Simulation summary

K$_{2}$Te (dipotassium telluride) (Fm$\bar{3}$m) was studied in DFT-PBEsol, where its Hill-averaged Poisson ratio equals 0.296, its longitudinal sound speed in the polycrystalline material equals 3.043 km s⁻¹, its v$_{t}$ (polycrystal) equals 1.639 km s⁻¹ and its Debye temperature derived from elastic moduli equals 154.6 K.
anti-rutile dititanium nitride ((001) biaxial strain, ε = +2.4%) was studied in MACE-MPA-0 (machine-learned potential), where its elastic strain energy equals 15.53 meV/atom and its average in-plane stress (tensile positive) equals 7.997 GPa.
CaF$_{2}$ (calcium difluoride) (Fm$\bar{3}$m) ((001) biaxial strain, ε = +1.5%) was studied in PET-OMat-S (machine-learned potential), where its κ$_{l}$,avg (300 K) equals 5.109 W/m-K, its κ$_{L}$ (⊥ c, 300 K) equals 4.970 W/m-K, its κ$_{L}$ along the c axis at 300 K equals 5.388 W/m-K and its average lattice thermal conductivity of the isotopically pure crystal at 300 K equals 5.122 W/m-K. As measured, unstrained CaF2 (Fm-3m) has a thermal conductivity of 9.2 W/(m K) (295 K). As measured, unstrained CaF2 (cubic, Fm-3m) has a thermal conductivity of 9.71 W/(m K) (single crystal, 309 K). As measured, unstrained CaF2 (fluorite, Fm-3m) has a thermal conductivity of 9.7 W/(m K) (300 K).
LuAuSn (F$\bar{4}$3m) was studied in DFT-PBEsol, where its unit-cell edge length a equals 6.558 angstrom, its D$_{calc}$ equals 11.56 g/cc and its mean NN distance equals 2.840 angstrom. Measurements on it find a = 6.565 Å (X-ray diffraction).
K$_{4}$HF$_{3}$ (Pm$\bar{3}$m) was studied in DFT-PBEsol, where its D$_{calc}$ equals 2.344 g/cc, its mean NN distance equals 2.668 angstrom, its unit-cell edge length a equals 5.335 angstrom, its mean F–neighbor distance (6 nearest neighbors) equals 2.668 angstrom and its mean H–neighbor distance (6 nearest neighbors) equals 2.668 angstrom.
Within PET-OMAD-S (machine-learned potential), marcasite iron ditelluride is found to have a bulk modulus K of 103 GPa.
3R-silver indium oxide ((0001) biaxial strain, ε = +1.5%) was studied in DFT-PBEsol, where its polycrystalline shear modulus in the Voigt-Reuss-Hill approximation equals 31.38 GPa, its polycrystalline Young's modulus (Hill) equals 86.33 GPa, its elastic stiffness coefficient c$_{11}$ equals 160.2 GPa, its elastic stiffness coefficient c$_{12}$ equals 65.66 GPa and its elastic stiffness coefficient c$_{13}$ equals 85.16 GPa.
Within DFT-PBEsol, scheelite-type NaO$_{4}$Re (lattice fixed to that of NaO$_{4}$I) is found to have a mean NN distance of 1.874 angstrom.
ZnTe (zinc telluride) (F$\bar{4}$3m) (under 1.5 GPa) was studied in PET-OMAD-S (machine-learned potential), where its longitudinal sound speed in the polycrystalline material equals 3.823 km s⁻¹, its v$_{t}$ (polycrystal) equals 1.988 km s⁻¹ and its Debye temperature derived from elastic moduli equals 220.2 K. In the lab, ZnTe (F-43m) at ambient pressure shows a longitudinal speed of sound of 3.8 km/s (298 K). In the lab, ZnTe (zincblende, F-43m) at ambient pressure shows a Debye temperature of 223 K (from elastic constants, low-temperature limit).
CsCl-type cobalt monoaluminide (under 6 GPa) was studied in DFT-PBEsol, where its mean atomic volume equals 10.9 A^3/atom.
Within DFT-PBEsol, cubic boron monoarsenide ((111) biaxial strain, ε = -2.4%) is found to have a lowest optical phonon frequency at Γ (imaginary shown as negative) of 708.9 1/cm, a κ$_{l}$,avg (300 K) of 1201 W/m-K, a κ$_{L}$ (⊥ c, 300 K) of 1212 W/m-K, a κ$_{L}$ along the c axis at 300 K of 1177 W/m-K and an average lattice thermal conductivity of the isotopically pure crystal at 300 K of 1367 W/m-K. When unstrained BAs (F-43m) is measured, the thermal conductivity is 1160 W/(m K) (295 K, time-domain thermoreflectance). When unstrained BAs (cubic, F-43m) is measured, the thermal conductivity is 1300 W/(m K).
tetragonal platinous sulfide (under uniaxial strain of +3% in the [001] direction) was studied in DFT-r2SCAN, where its average transverse strain equals -1.378 %.
Within DFT-r2SCAN, fluorite-type CoSi2 (Fm-3m) (-3% uniaxial strain along [001]) is found to have a density of states within about 0.2 eV of the Fermi energy of 0.320 states/eV per atom, an average electron speed at the Fermi level of 7.798 10⁵ m/s, an unscreened plasma energy averaged over polarisation directions of 6.582 eV, an intraband plasma energy for polarisation parallel to the basal plane of 6.691 eV, a bare c-axis plasma frequency ω$_{p}$,c of 6.359 eV and a mean ρ$_{0}$ × λ over crystal directions of 9.261 10⁻¹⁶ Ω m². In the lab, unstrained CoSi2 (Fm-3m) shows a plasma energy of 5.8 eV (optical).
α-potassium acid fluoride (under 16 GPa) was studied in DFT-PBEsol, where its elastic stiffness coefficient c$_{11}$ equals 134.3 GPa, its elastic stiffness coefficient c$_{12}$ equals 102.8 GPa, its elastic stiffness coefficient c$_{13}$ equals 87.22 GPa, its elastic stiffness coefficient c$_{33}$ equals 114.2 GPa and its elastic stiffness coefficient c$_{44}$ equals -59.29 GPa.
YCu (Pm$\bar{3}$m) was studied in DFT-PBEsol, where its D$_{calc}$ equals 6.303 g/cc, its mean NN distance equals 2.966 angstrom, its unit-cell edge length a equals 3.425 angstrom and its average distance from the Cu site to its 8 nearest neighbors equals 2.966 angstrom. When YCu (Pm-3m) is measured, a = 3.477 Å (CsCl type).
Within DFT-PBEsol, NaYS2 (R-3m) is found to have a mean atomic volume of 22.1 A^3/atom. Experimentally, NaYS2 (R-3m) has a volume of 22.49 Å³/atom (302 K, diffraction).
Within DFT-PBEsol, BaSr$_{2}$Al$_{3}$Ge$_{3}$H$_{3}$ (R3) is found to have a D$_{calc}$ of 4.379 g/cc, a mean NN distance of 2.130 angstrom, a unit-cell edge length a of 7.386 angstrom, a lattice constant c of 14.79 angstrom, a mean Ba–neighbor distance (3 nearest neighbors) of 2.583 angstrom and a mean Sr–neighbor distance (3 nearest neighbors) of 2.480 angstrom.
Within DFT-PBEsol, InGaN2 (R3m) (on the lattice of InAlN2) is found to have a direction-averaged hole mass m$_{h}$ (harmonic mean) of 0.138 m₀.
Within DFT-PBEsol, Hf2CO (R-3m) is found to have a lowest optical phonon frequency at Γ (imaginary shown as negative) of 136.9 1/cm, a 300 K lattice-scattering resistivity in the basal plane of 13.50 uOhm cm, a phonon-limited resistivity along the c axis at 300 K of 38.77 uOhm cm, an electron-phonon coupling strength λ of 0.522 and a conduction-electron mean free path at 300 K of 7.356 nm.
ZnSe (zinc monoselenide) (Fm$\bar{3}$m) was studied in revPBE, where its density of states within about 0.2 eV of the Fermi energy equals 0.261 states/eV per atom and its average electron speed at the Fermi level equals 4.894 10⁵ m/s.
rhombohedral Al4C3 (R-3m) (-1% biaxial strain in the (0001) plane) was studied in DFT-PBE, where its computed direct gap E$_{g}$,dir equals 2.004 eV.
TiRhAl2 (P4/mmm) was studied in DFT-PBEsol, where its Debye temperature derived from elastic moduli equals 467.9 K.
Within LAK, Mg$_{3}$Sb$_{2}$ (trimagnesium diantimonide) (P$\bar{3}$m1) ((0001) biaxial strain, ε = -1.5%) is found to have a mean atomic volume of 26.2 A^3/atom. When unstrained Mg3Sb2 (P-3m1) is measured, the volume is 26.18 Å³/atom (diffraction).
Within vdW-DF2, TaRu$_{3}$ (Pm$\bar{3}$m) is found to have a computed band gap E$_{g}$ of 0.00 eV.
wurtzite ZnS (P63mc) (at 2.5 GPa) was studied in DFT-PBE, where its direction-averaged hole mass m$_{h}$ (harmonic mean) equals 0.442 m₀. In experiments on ZnS (P63mc) at ambient pressure, the hole mass is 1.4 m_e (along c, top).
NaCl-type strontium monoselenide was studied in HSE06@PBE, where its computed direct gap E$_{g}$,dir equals 3.726 eV. In experiments on it, the smallest direct gap is 4.47 eV (NaCl structure, 2 K, at X).
Within DFT-PBE, Hf$_{2}$TiC$_{3}$ (P$\bar{3}$m1) is found to have a mean atomic volume of 11.8 A^3/atom.
Within DFT-PBEsol, ZrScN$_{2}$ (P4/mmm) (SL with (m, n) = (1, 1)) is found to have a density of states within about 0.4 eV of the Fermi energy of 0.217 states/eV per atom, an unscreened plasma energy averaged over polarisation directions of 6.681 eV, an intraband plasma energy for polarisation parallel to the basal plane of 6.729 eV, a bare c-axis plasma frequency ω$_{p}$,c of 6.585 eV, a mean ρ$_{0}$ × λ over crystal directions of 10.57 10⁻¹⁶ Ω m² and an in-plane ρλ product of 10.43 10⁻¹⁶ Ω m².
NbC (columbium carbide) (P$\bar{6}$m2) (lattice fixed to that of NbN) was studied in PET-OMAD-S (machine-learned potential), where its elastic stiffness coefficient c$_{44}$ equals 93.56 GPa, its Hill-averaged Poisson ratio equals 0.326, its longitudinal sound speed in the polycrystalline material equals 7.927 km s⁻¹, its v$_{t}$ (polycrystal) equals 4.032 km s⁻¹ and its Debye temperature derived from elastic moduli equals 611.1 K. As measured, unstrained NbC (NaCl type, Fm-3m) has a Debye temperature of 637 K (298 K, diffraction, X-ray Debye-Waller factors). As measured, unstrained NbC (fcc, Fm-3m) has a Poisson's ratio of 0.21.
rock-salt zirconium(IV) carbide was studied in DFT (LDA), where its density of states within about 0.4 eV of the Fermi energy equals 0.159 states/eV per atom.
Within DFT-PBE, B2 LiHg is found to have an elastic stiffness coefficient c$_{44}$ of 24.13 GPa, a Hill-averaged Poisson ratio of 0.275, a longitudinal sound speed in the polycrystalline material of 2.417 km s⁻¹, a v$_{t}$ (polycrystal) of 1.346 km s⁻¹ and a Debye temperature derived from elastic moduli of 168.2 K.
Ruddlesden-Popper Sr2TiO4 (I4/mmm) (-1.5% uniaxial strain along [001], other dimensions held) was studied in rigid-ion Morse (force field), where its elastic strain energy equals 2.041 meV/atom and its axial stress under uniaxial loading (tensile positive) equals -3.223 GPa.